## Ge<sub>8</sub>SSe<sub>4</sub>Te<sub>3</sub> in Pm, #6
SCAN results
computed minimum direct energy gap: 0.772 eV

## Li<sub>5</sub>CrSi<sub>2</sub>O<sub>8</sub> in C2, #5
DFT (r2SCAN) results
maximum site-projected spin moment: 2.830 μB

## RuCoNi<sub>2</sub>Si<sub>8</sub> in P2/m, #10, 2.5 GPa
DFT (r2SCAN) results
D(E) averaged from about 0.4 eV below to about 0.4 eV above E<sub>F</sub>: 0.251 states/eV per atom

## SnSiS2Se2, sheet, +2.4% biaxial strain in its plane
PBEsol+D3(BJ) results
computed band gap: 0.21 eV

## CsSnBrCl<sub>2</sub> perovskite in P4/mmm, #123
DFT-PBE results
CBM effective mass: 0.14 m_e

## Mn3Fe2Ni5 in P4/mmm
DFT (LDA) results
D(E) averaged from about 0.2 eV below to about 0.2 eV above E<sub>F</sub>: 1.039 states/eV per atom
spin polarisation near the Fermi level: -60.08 %
maximum site-projected spin moment: 3.398 μB

## Na<sub>2</sub>La<sub>2</sub>Si<sub>3</sub>O<sub>10</sub> in I4/mmm, #139
DFT-PBEsol results
C13: 93.44 GPa
C33: 202.9 GPa
C44: 75.53 GPa
ν (Hill average): 0.258
polycrystalline P-wave velocity: 7.291 km/s
polycrystalline transverse sound velocity: 4.162 km/s

## LaTiO<sub>2</sub>Se in P4/mmm, #123, in the LaTiO<sub>2</sub>S lattice
DFT (r2SCAN) results
computed band gap: 0.00 eV

## In<sub>2</sub>AlP<sub>3</sub> in I-4m2, #119
revTPSS results
computed minimum direct energy gap: 1.402 eV

## NaNbOH<sub>3</sub> in P-1, #2, 3 GPa
DFT-PBE results
a: 4.857 Å
lattice parameter b: 4.954 Å
c lattice constant: 5.508 Å
crystallographic density D<sub>x</sub>: 3.444 g/cm^3
avg. NN distance r<sub>NN</sub>: 1.934 Å
minimum first-shell distance around Na: 2.085 Å

## schreibersite (Fe<sub>3</sub>P)
DFT (r2SCAN) results
net magnetization: 1.74 μB per atom
experiment: saturation moment per atom 1.35 μB

## Al<sub>2</sub>PBr in R-3m, #166
PET-OMat-S (machine-learned potential) results
average volume per atom: 20.9 Å³/atom

## TaTiC<sub>2</sub> in P4/mmm, #123, uniaxial strain ∥ [100]: +0.8%
DFT-PBEsol results
D(E) averaged from about 0.2 eV below to about 0.2 eV above E<sub>F</sub>: 0.296 states/eV per atom
Fermi velocity averaged over the Fermi surface: 6.977 10⁵ m/s
strain energy: 0.957 meV per atom
uniaxial normal stress (compression negative): 4.009 GPa

## NiAg in P-6m2, #187
DFT-PBEsol results
remark: doubtful
net magnetization: 0.12 μB per atom

## Ru<sub>2</sub>ClBr<sub>5</sub> in Amm2, #38, uniaxial strain ∥ [100]: -1.5%
PBE+D3(BJ) results
maximum first-shell Br–neighbour separation r<sub>max</sub>: 2.497 Å
avg. transverse strain ε<sub>T</sub>: 0.362 %

## orthorhombic tridymite (SiO<sub>2</sub>) in C222<sub>1</sub>, #20, (001) in-plane biaxial strain of +0.75%
rigid-ion Morse (force field) results
average volume per atom: 15.4 Å³/atom
experiment: unstrained SiO2 (C2221): volume 15.08 Å³/atom (diffraction)

## Na3Li3P2 in P3m1
revPBE results
remark: doubtful: it includes the strain energy of another functional's geometry
formation energy per atom: -0.43 eV atom⁻¹

## K<sub>5</sub>AgSe<sub>3</sub> in P-62m, #189
SevenNet-l3i5 (machine-learned potential) results
average volume per atom: 37.1 Å³/atom

## Sr2TiN2Br2 in I4/mmm, +0.8% uniaxial strain along [001]
DFT-PBE results
average volume per atom: 21.8 Å³/atom

## ErS<sub>2</sub> in P4/nmm, #129
DFT-PBEsol results
average volume per atom: 18.6 Å³/atom

## SnGe<sub>4</sub>SeTe<sub>4</sub> in Cm, #8, (010) in-plane biaxial strain of -2%
DFT (r2SCAN) results
remark: doubtful: the k-points may have missed a band edge, or a crossing of bands
harmonic mean of the directional hole effective masses: 0.104 m_e

## CdO in F-43m, #216, (001) plane strained biaxially by +1.5%, remaining dimensions unchanged
LAK results
remark: doubtful: the differences between the cells may be largely numerical noise or rounding; without LO-TO splitting
maximum zone-center phonon frequency (no LO-TO splitting): 307 cm⁻¹
experiment: unstrained CdO (rocksalt, Fm-3m): highest zone-centre phonon 262 cm⁻¹ (infrared measurements)

## Zn5S3SeTe in Imm2, -1.5% biaxial strain in the (001) plane
WC results
CBM effective mass: 0.14 m_e

## alpha′-CoFe, 15 GPa
DFT-PBE results
average volume per atom: 10.7 Å³/atom
experiment: CoFe (Pm-3m) at ambient pressure: volume 11.66 Å³/atom (diffraction)

## Ga<sub>5</sub>InSb<sub>6</sub> in P3m1, #156
PET-MAD-S 1.6 (machine-learned potential) results
C44: 23.29 GPa
ν (Hill average): 0.261
H<sub>V</sub> (empirical estimate): 4.003 GPa
polycrystalline P-wave velocity: 3.852 km/s
polycrystalline transverse sound velocity: 2.191 km/s
θ<sub>D</sub> from elastic constants: 233.6 K

## PbSbS<sub>2</sub>Br in C2/m, #12, uniaxial strain ∥ [100]: +2%
DFT-PBEsol results
remark: without LO-TO splitting
maximum zone-center phonon frequency (no LO-TO splitting): 288 cm⁻¹

## Ba<sub>2</sub>SrZr<sub>3</sub>O<sub>9</sub> in P4/mmm, #123
rigid-ion Morse (force field) results
compression modulus: 181 GPa

## WMoCuAl<sub>5</sub> in P4/mmm, #123, (110) in-plane biaxial strain of +3%
DFT-PBE results
out-of-plane strain normal to (110): -0.756 %

## Ni3Au in Pm-3m
DFT (LDA) results
remark: doubtful
net magnetization: 0.35 μB per atom
experiment: Ni0.75Au0.25 (alloy, Fm-3m): saturation moment per atom 0.32 μB (quenched solid solution, from saturation magnetisation extrapolated to 0 K)

## HfZr2O6 in P-3m1
hybrid DFT (HSE06) results
computed band gap: 5.07 eV

## LaIn<sub>2</sub> in Imma, #74
SevenNet-l3i5 (machine-learned potential) results
formation energy per atom: -0.52 eV atom⁻¹

## Cd<sub>3</sub>SnTe<sub>4</sub> in Imma, #74
DFT (r2SCAN) results
crystallographic density D<sub>x</sub>: 6.918 g/cm^3
avg. NN distance r<sub>NN</sub>: 3.036 Å
a: 6.138 Å
lattice parameter b: 6.169 Å
c lattice constant: 24.50 Å